First-principles data

r2SCAN gives the (01-15) facet of Lu2MgNi9 intermetallic in R3m an E_surf of 2.07 J m-2.
r²SCAN+rVV10 gives Cs8Au8RuI15Br8 in P1 (remark: the magnetic order is undecided) a largest atom-resolved magnetic moment of 2.66 Bohr magnetons, a volume magnetization μ_0M of 0.03 T, an absolute spin polarisation at the Fermi level of 15 % and an energetic preference for ferromagnetism over the lowest-lying alternative ordering of 0.0 meV per magnetic atom.
r2SCAN predicts that the (0001) facet of O3-NaRhO2 has an E_surf of 1.20 J m-2.
r²SCAN+rVV10 predicts that Ag8MnSn3Te4S8 in Fmm2 (remark: the magnetic order is undecided) has a largest atom-resolved magnetic moment of 3.41 Bohr magnetons, a volume magnetization μ_0M of 0.06 T, an absolute spin polarisation at the Fermi level of 91 % and an energetic preference for ferromagnetism over the lowest-lying alternative ordering of -1 meV per magnetic atom.
r2SCAN predicts that Os3AlSi2 (osmium aluminum silicide) in P4/mmm has a heat of formation of -0.43 eV per atom.
r2SCAN predicts that Ni5Zn2Si (nickel zinc silicide) in Cmmm has a bulk modulus K of 196 GPa.
r2SCAN predicts that the (001) facet of Mn5SiB2 in I4/mcm has a r²SCAN ΔE_ads(H) of -0.54 eV, a r²SCAN ΔE_ads(S) of -2.52 eV and a r²SCAN adsorption energy difference ΔE_H* − ΔE_S* of 1.98 eV.
r2SCAN gives LuZr2N3 in P-3m1 a bulk modulus K of 237 GPa.
the study of doping limits (r²SCAN, against HSE06's band edges) predicts that chalcopyrite CuAlS2 in I-42d has an n-type doping limit below the CBM of 1.48 eV, a p-type Fermi level limit above E_v of -0.28 eV and a larger of the doping-limit offsets E_C − E_lim(n) and E_lim(p) − E_V of 1.48 eV.
r²SCAN+rVV10 gives Hf3As4 (hafnium arsenide) in I-43d a modulus of rigidity (G) of 71 GPa and a Young modulus of 179 GPa.
r2SCAN gives La17MnSn6O36 (lanthanum manganese tin oxide) in P1 a bulk modulus K of 99 GPa.
r2SCAN predicts that BaCaAlO3Cl in P4/nmm has a modulus of rigidity (G) of 47 GPa and a Young modulus of 115 GPa.
r2SCAN predicts that Th5Co2 intermetallic in C2/c has a heat of formation of -0.12 eV per atom.
r²SCAN+rVV10 predicts that HgZn3Te4 (mercury zinc telluride) in Pmn21 has a density of 6.36 g/cm3, an energy relative to competing phases of 9 meV/atom and a cohesion energy of 2.41 eV per atom.
r2SCAN gives Pd3Zn in I4/mmm a heat of formation of -0.34 eV per atom.
HSE06 predicts that Na3Ga3Te2O12 garnet has a calculated smallest direct gap of 4.00 eV and a calculated band gap with SOC of 4.00 eV.
r2SCAN predicts that BeCdGe2P4 in I-4 has a density of 4.08 g/cm3, an energy relative to competing phases of 44 meV/atom and a cohesion energy of 3.48 eV per atom.
HSE06 predicts that wolframite-type ScTaO4 in P2/c has a calculated smallest direct gap of 5.86 eV and a calculated band gap with SOC of 5.84 eV.
HSE06 gives Fe2B2O5 in P-1 a calculated bandgap of 3.50 eV. In experiments on Fe2B2O5 (P-1), the band gap is 3.6 eV (absorption edge from diffuse reflectance).
r²SCAN+rVV10 gives Bi24OsTe23Se24 in Cm a heat of formation of -0.23 eV per atom.
PBEsol gives Mo24Si7P in Im-3 a density of 9.17 g/cm3, an energy relative to competing phases of 19 meV/atom and a density of states at the Fermi level of 0.46 per eV per atom.
r2SCAN gives the (021) facet of Hf2Ni7 intermetallic in C2/m (non-spin-polarized) a workfunction of 4.33 eV.
HSE06 gives MgCdZn2Se4 (magnesium cadmium zinc selenide) in I-42m a calculated bandgap of 2.35 eV.
HSE06 gives La12In20O47Te in P1 a total magnetic moment per atom of 0.00 μB per atom.
r²SCAN+D4 predicts that the (100) facet of Ag4Ta7(AsF6)F42 in P1 has an E_surf of 0.09 J m-2.
HSE06 predicts that TlSrCl3 (thallium strontium chloride) in Cmcm has a calculated smallest direct gap of 5.14 eV.
r2SCAN gives the (110) facet of NiZnGa4 intermetallic in I4/mcm an adsorption energy of intact NH3 (r²SCAN) of -0.55 eV.
r²SCAN+rVV10 predicts that Ag2CdSiSe3S in Cm has an average volume per atom of 24.3 A^3/atom.
r2SCAN predicts that La4Ti3O12 in R-3 has a depth of the hole polaron level of 1.75 eV and a self-trapping energy for holes of 0.52 eV.
r2SCAN predicts that the (201) facet of Ag5Ga2 intermetallic in C2/c has an E_surf of 0.84 J m-2.
the study of adsorption in HSE06+D4 (starting from r²SCAN's structures) predicts that the (100) facet of Ag2MoO4 (silver molybdenum oxide) in Fd-3m has an adsorption energy E_ads of CO calculated using HSE06 with the D4 dispersion correction of -0.67 eV.
PBEsol predicts that the (110) surface of Nb36MnSi23 in Pmm2 (no spin) has an E_surf of 2.36 J m-2.